Simulation summary

Crystal; Symmetry; Case; Functional; Remark; Result; lab value
zinc-blende BAs; -; biaxially strained by -1.5% in the (001) plane; PBE+D3(BJ); -; "harmonic average of the effective mass of holes over crystal directions 0.234 mₑ; strain-induced change in total energy 6.091 meV/atom; average in-plane stress (tensile positive) -4.898 GPa"; -
cubic CdTe; -; biaxially strained by -0.5% in the (110) plane; GGA-PBEsol; -; "harmonic average of the effective mass of holes over crystal directions 0.135 mₑ; VRH shear modulus G 14.00 GPa; E_Hill 37.87 GPa; strain-induced change in total energy 0.373 meV/atom; average in-plane stress (tensile positive) -0.310 GPa"; "unstrained CdTe (F-43m): shear modulus 14.2 GPa, Young's modulus 36.5 GPa; unstrained CdTe (zincblende, F-43m): hole mass 0.63 m_e (300 K)"
dolomite CaMgC2O6; -; -; GGA-PBEsol; doubtful; harmonic average of the effective mass of holes over crystal directions 3.936 mₑ; -
anatase TiO2; #141; P = 5 GPa; DFT-LDA; -; harmonic average of the effective mass of holes over crystal directions 1.318 mₑ; TiO2 (anatase, I41/amd) at ambient pressure: hole mass 0.8 m_e
tetragonal ordered Ge0.5Si0.5C; #115; -; GGA-PBE; -; harmonic average of the effective mass of holes over crystal directions 0.413 mₑ; -
rutile MgF2; #136; -; PBE+D3(BJ); -; harmonic average of the effective mass of holes over crystal directions 2.821 mₑ; -
ZnSiO3; R-3c; -; DFT-LDA; -; harmonic average of the effective mass of holes over crystal directions 1.627 mₑ; -
cubic ordered RbBr0.25Cl0.75; #221; -; GGA-PBEsol; -; "harmonic average of the effective mass of holes over crystal directions 1.488 mₑ; VRH shear modulus G 7.97 GPa; E_Hill 20.46 GPa; maximum zone-centre vibrational frequency of the computational cell 113.7 cm-1; enthalpy of mixing ΔH_mix from the Fm-3m end members RbCl and RbBr 6.749 meV/atom; Poisson's ratio νH in the Hill approximation 0.284"; -
rhombohedral CdGeN2; #166; -; PBE+rVV10L+U; -; harmonic average of the effective mass of holes over crystal directions 0.602 mₑ; -
tetragonal AgPN2; #122; -; GGA-PBE; -; harmonic average of the effective mass of holes over crystal directions 1.362 mₑ; -
cubic Ca4SO3; #221; -; GGA-PBE; -; harmonic average of the effective mass of holes over crystal directions 0.727 mₑ; -
rhombohedral NaNbN2; #166; -; SCAN; -; harmonic average of the effective mass of holes over crystal directions 0.352 mₑ; -
wurtzite ZnS; P63mc; -2% biaxial strain in the (11-20) plane; rev-vdW-DF2; -; harmonic average of the effective mass of holes over crystal directions 0.445 mₑ; unstrained ZnS (P63mc): hole mass 1.4 m_e (along c, top)
wurtzite ZnO; -; -; PBEsol+U; -; harmonic average of the effective mass of holes over crystal directions 0.494 mₑ; hole mass 0.59 m_e (wurtzite, single value)
beta-SiC; -; -; GLLB-SC; -; harmonic average of the effective mass of holes over crystal directions 0.508 mₑ; hole mass 0.45 m_e (3C)
trigonal YGaN2; #156; -; GLLB-SC; doubtful; harmonic average of the effective mass of holes over crystal directions 1.667 mₑ; -
MgIn2S4; Fd-3m; -; GGA-PBEsol; doubtful; harmonic average of the effective mass of holes over crystal directions 0.720 mₑ; -
CsK3Cl4; Pm-3m; -; GGA-PBE; doubtful; harmonic average of the effective mass of holes over crystal directions 1.376 mₑ; -
halite (NaCl); -; -; GGA-PBEsol; -; "harmonic average of the effective mass of holes over crystal directions 1.253 mₑ; VRH shear modulus G 15.22 GPa; E_Hill 38.16 GPa; c11 54.88 GPa; c12 11.31 GPa"; shear modulus 14.69 GPa (rock salt, 297 K, Hill average from single-crystal constants, resonance), Young's modulus 39.98 GPa (single crystal), C11 57.33 GPa (4.2 K), C12 12.4 GPa (cubic, single crystal)
NaCl-type CsH; -; -; rSCAN; -; harmonic average of the effective mass of holes over crystal directions 0.719 mₑ; -
rhombohedral ordered ZnS0.5Te0.5; #160; -; PBE+U; -; harmonic average of the effective mass of holes over crystal directions 0.236 mₑ; -
ZnGeN2; R-3m; +1.2% biaxial strain in the (0001) plane; GGA-PBEsol; -; "harmonic average of the effective mass of holes over crystal directions 0.631 mₑ; VRH shear modulus G 92.20 GPa; E_Hill 239.5 GPa; c11 403.9 GPa; c12 114.9 GPa"; -
hexagonal Li3P; -; biaxially strained by +1% in the (11-20) plane; GGA-PBEsol; -; "harmonic average of the effective mass of holes over crystal directions 0.610 mₑ; VRH shear modulus G 33.91 GPa; E_Hill 78.56 GPa; strain-induced change in total energy 0.915 meV/atom; average in-plane stress (tensile positive) 0.996 GPa"; -
trigonal GaBPSb; #156; -; LAK; -; harmonic average of the effective mass of holes over crystal directions 0.235 mₑ; -